First-principles data

Calculations on tetragonal BiNbO6Sr2 (I4/m) with DFT (PBEsol) yield a conduction-band effective mass of 0.57 m_0.
Calculations on monoclinic Ga3InN4 (Pm) (+2% uniaxial deformation along [010]) with HSE06@PBE yield a computed band-gap energy of 1.95 eV. Experimentally, In0.25Ga0.75N (alloy, wurtzite, P63mc) has a band gap of 2.71 eV (film, spectroscopic ellipsometry).